Q: What does DFT (PBEsol) give for Ta substituting for Mo in a sheet of MoO3 (25% Ta)?
A: The vertical height h between the lowest and highest atoms is 6.346 Å, the ⟨d⟩ from the doped site to its 5 NNs is 1.945 Å and the relative change in area per atom is 1.383 %.

Task: estimate the WC result for ordered W$_{0.5}$Mo$_{0.5}$Al$_{5}$ [P312].
Answer: electronic DOS in a window of about ±0.4 eV centered on the Fermi energy 0.197 states/eV per atom

Q: What does PBE+D3(BJ) give for a 2D form of ordered Hf$_{0.8}$Zr$_{0.2}$S$_{2}$ [C2/m] (1 layer)?
A: The avg. NN distance r$_{NN}$ is 2.547 Å, the vertical height h between the lowest and highest atoms is 2.925 Å, the cell length a is 3.627 Å and the cell length b is 31.36 Å.

Task: estimate the SevenNet-0 (machine-learned potential) result for the (11-20) surface of CdZnO2 [R3m] (10.1 Å film).
Answer: surface formation energy 0.58 J m⁻²

Task: estimate the DFT-LDA result for the (100) surface of Ge2Si [Imma] (5.9 Å film, hydrogen-capped) (remark: doubtful: it includes the strain energy of another functional's geometry).
Answer: excess energy per unit surface area vs. the bulk and free H$_{2}$ molecules 0.102 J m⁻²

Task: estimate the DFT-LDA result for full-Heusler FeCo$_{2}$In (remark: doubtful: it includes the strain energy of another functional's geometry).
Answer: heat of formation 0.09 eV/atom

Task: estimate the r2SCAN+rVV10 result for the (010) surface of TiGeO4 [Cmmm] (6.4 Å film).
Answer: E$_{vac}$ − E$_{CBM}$ 6.06 eV

Task: estimate the mBJ result for Pb2SSe [R-3m].
Answer: calculated widest band gap in the vicinity of the Fermi level 0.924 eV and calculated energy separation between the highest filled and lowest empty states 0.924 eV
In experiments on PbS0.5Se0.5 (alloy, Fm-3m), the band gap is 0.33 eV (300 K).

Task: estimate the DFT-LDA result for ordered Mg$_{0.5}$Cd$_{1.5}$PbO$_{4}$ [R-3m].
Answer: heat of formation -1.46 eV/atom

Q: What does r2SCAN meta-GGA give for a (100) film of CoPd (about 8 Å thick ({110} on the underlying cubic axes), with Ir for the outermost Pd)?
A: The net magnetic moment μ is 1.38 μB/atom.

Q: What does DFT (PBEsol) give for MgCd$_{2}$O$_{3}$ [P3m1]?
A: The heat of formation is -1.54 eV/atom.

Task: estimate the DFT-LDA result for MgScB4 [Immm] (remark: doubtful: it includes the strain energy of another functional's geometry).
Answer: mixing enthalpy with respect to P6/mmm MgB$_{2}$ and P6/mmm ScB$_{2}$ 6.799 meV/atom

Task: estimate the DFT (PBEsol) result for the (110) facet of face-centered cubic aluminum (5.7 Å film).
Answer: calculated bandgap 0.00 eV
In experiments on bulk Al (Fm-3m), the band gap is 0 eV (a metal, no gap).

Task: estimate the DFT (PBEsol) result for PtNiGeSi [P2$_{1}$/m].
Answer: electronic DOS in a window of about ±0.2 eV centered on the Fermi energy 0.355 states/eV per atom

Task: estimate the DFT-LDA result for Ag$_{3}$Au [P-3m1].
Answer: electronic DOS in a window of about ±0.4 eV centered on the Fermi energy 0.266 states/eV per atom, maximum phonon frequency at Γ (simulation cell) 186.9 cm⁻¹ and mixing enthalpy (reference states: Au and Ag, both in space group P63/mmc) -23.70 meV/atom

Task: estimate the r2SCAN meta-GGA result for InMo [Pm-3m].
Answer: electronic DOS in a window of about ±0.4 eV centered on the Fermi energy 1.101 states/eV per atom, G$_{VRH}$ 47.14 GPa, polycrystalline Young's modulus (Hill) 128.8 GPa and mixing enthalpy (reference states: Mo and In, both in space group Im-3m) 561.7 meV/atom

Task: estimate the DFT (PBE) result for ordered CdHf$_{0.5}$Zr$_{0.5}$O$_{3}$ [R3].
Answer: hole effective mass m$_{h}$* harmonically averaged over directions 1.550 mₑ, G$_{VRH}$ 39.53 GPa, polycrystalline Young's modulus (Hill) 108.1 GPa, maximum phonon frequency at Γ (simulation cell) 668.8 cm⁻¹, mixing enthalpy with respect to R32 CdZrO$_{3}$ and R32 CdHfO$_{3}$ -0.133 meV/atom and Hill-averaged Poisson ratio 0.367

Task: estimate the r2SCAN+rVV10 result for the neutral O vacancy (site 2 of 3) in chromium trioxide (CrO$_{3}$) [Ama2] (32-atom cell).
Answer: mean outward relaxation of the nearest neighbours around the defect 1.147 Å and maximum host-atom displacement Δr$_{max}$ 1.148 Å

Q: What does DFT-LDA give for TiAg [P4/nmm] (remark: doubtful)?
A: The mean carrier speed at the Fermi energy is 3.748 10⁵ m/s.

Task: estimate the DFT (PBE) result for HfSiN2O [Cm].
Answer: heat of formation -1.69 eV/atom

Task: estimate the HSE06@PBE result for the (010) surface of In2Ga2AlAs5 [Cm] (6.1 Å film).
Answer: E$_{vac}$ − E$_{CBM}$ 4.55 eV

Task: estimate the DFT (PBE) result for the (11-20) facet of PdNi [R-3m] (4.0 Å film).
Answer: electronic DOS in a window of about ±0.2 eV centered on the Fermi energy 1.792 states/eV per atom, spin polarisation near the Fermi level -73.81 % and maximum local spin moment 0.917 μ_B

Q: What does optB86b-vdW give for a neutral H interstitial defect in Si$_{3}$Ge$_{2}$Sn [P3m1] (24-atom cell) (remark: doubtful)?
A: The total spin magnetic moment of the cell is 0.209 μ_B and the maximum local spin moment is 0.019 μ_B.

Q: What does DFT-LDA give for the (100) facet of ordered Ta$_{0.5}$Nb$_{0.5}$Se$_{4}$ [P422] (12.0 Å film)?
A: The electronic DOS in a window of about ±0.2 eV centered on the Fermi energy is 0.430 states/eV per atom.